Computed values

Q: What does hybrid DFT (HSE06) give for CdZnSeS (R3m)?
A: The calculated Eg (direct) is 1.63 eV, the density is 4.94 g/cc and the energy above the convex hull of competing phases is 81 meV per atom.
In the lab, Cd0.5Zn0.5S0.5Se0.5 (wurtzite, P63mc) shows a band gap of 2.45 eV (film, 300 K, optical transmission).

Q: What does DFT (r2SCAN) give for InGa3N4 (P6_3mc)?
A: The incompressibility is 180 GPa.